Computed values

monoclinic Sr$_2$Bi$_2$O$_2$S$_3$ (space group C2/m) by DFT-HSE06 -> computed lowest direct band-gap energy E$_{dir}$ 2.175 eV
monoclinic ZrSnPtS$_6$ (space group Cm), free-standing 2D crystal, 2L by r2SCAN+rVV10 -> computed lowest direct band-gap energy E$_{dir}$ 1.742 eV
orthorhombic TiSnS$_2$Se$_2$ (space group Imm2) by MVS -> computed lowest direct band-gap energy E$_{dir}$ 0.154 eV
rhombohedral ordered Mg$_{0.4}$Cd$_{0.6}$Te (space group R3m) by DFT-HSE06 -> computed lowest direct band-gap energy E$_{dir}$ 1.934 eV [lab value: Mg0.4Cd0.6Te (alloy, F-43m): band gap = 2.35 eV (film, 5 K)]
cubic Tl$_2$GeF$_6$ (thallium hexafluorogermanate) (space group Fm$\bar{3}$m), (110)-oriented surface, 12.0 Å thick film by DFT-HSE06 -> computed lowest direct band-gap energy E$_{dir}$ 6.023 eV
monoclinic CuCd$_2$InSe$_4$ (space group Cm) by DFT-HSE06 -> computed lowest direct band-gap energy E$_{dir}$ 0.676 eV [lab value: CuCd2InSe4 (alloy, F-43m): band gap = 1.05 eV]
(001) monoclinic BaScCuTe$_3$ surface (space group P2$_1$/m), 9.2 Å thick film by DFT-HSE06 -> computed lowest direct band-gap energy E$_{dir}$ 1.589 eV
(010) monoclinic In$_3$Ga$_2$PAs$_4$ surface (space group Cm), 4.2 Å thick film by DFT-PBEsol -> computed lowest direct band-gap energy E$_{dir}$ 1.693 eV